Calculated properties

GaAl3N3P (space group No. 38), P = 3 GPa | vdW-DF3-opt2 | calculated band gap 0.00 eV
BaPtZn (space group P63/mmc), +1% uniaxial strain along [11-20] | vdW-DF-cx | calculated band gap 0.00 eV
Pb2TeCl2 (space group P-3m1) | HSE06 | calculated band gap 2.08 eV
YMnRuSi2 (space group No. 119) | HISS | calculated band gap 0.00 eV
Pt2NiGa (space group No. 123) | HSE06 | calculated band gap 0.00 eV
CdLuAlSe3Te (space group P1) | optB86b-vdW | calculated band gap 1.44 eV
Sn7C (space group No. 6), +3.6% [001]/[010] shear strain | LDA | calculated band gap 0.00 eV
NbMo2 (space group No. 63), P = 2 GPa | HISS+SOC | calculated band gap 0.00 eV
LaIrSiN (space group P4/nmm) | HSEsol | calculated band gap 0.00 eV
CdSiP2 (space group I-42d), -1.5% biaxial strain in the (001) plane | HSE06 | calculated band gap 2.19 eV; vs measured: unstrained CdSiP2 (I-42d): band gap = 2.2 eV
LaSi5 (space group No. 71) | HSE06 | calculated band gap 0.00 eV; vs measured: LaSi5 (C2/m): band gap = 0 eV (a metal, no gap)
CaMg2Pd3 (space group No. 123), in the CaMg2Ag3 lattice | r2SCAN | calculated band gap 0.00 eV
Mo5Ru3 (space group P4/mmm) | HSEsol | calculated band gap 0.00 eV
NaInO2 (space group No. 194) | DD-PBE0+SOC | calculated band gap 4.50 eV; vs measured: NaInO2 (layered structure): band gap = 3.9 eV
InPS3Se (space group P1), -3% uniaxial strain along [001] | HISS | calculated band gap 3.59 eV
CaAgBi (space group F-43m) | M05-2X | calculated band gap 1.91 eV
HfSn2S6 (space group No. 164), in the HfSn2Se6 lattice | HSE06+D3(BJ) | calculated band gap 2.06 eV
MgLa2GaN (space group P4/mmm) | HSE06 | calculated band gap 0.00 eV
BiAlSe3 (space group No. 160) | r2SCAN+rVV10 | calculated band gap 0.94 eV
ScAg5Si (space group No. 123) | HSE06 | calculated band gap 0.00 eV
Mg2SiS4 (space group No. 227) | AM05 | calculated band gap 1.17 eV
YZnGa (space group P63mc), at 4 GPa | HSE12 | calculated band gap 0.00 eV
GaAl2SbP2 (space group No. 8) | HSE06 | calculated band gap 1.44 eV
alpha-PbO2-type GeO2 (space group No. 60), under biaxial strain of +1.5% in the (001) plane | HSEsol | calculated band gap 3.69 eV; vs measured: unstrained GeO2 (rutile, P42/mnm): band gap = 4.68 eV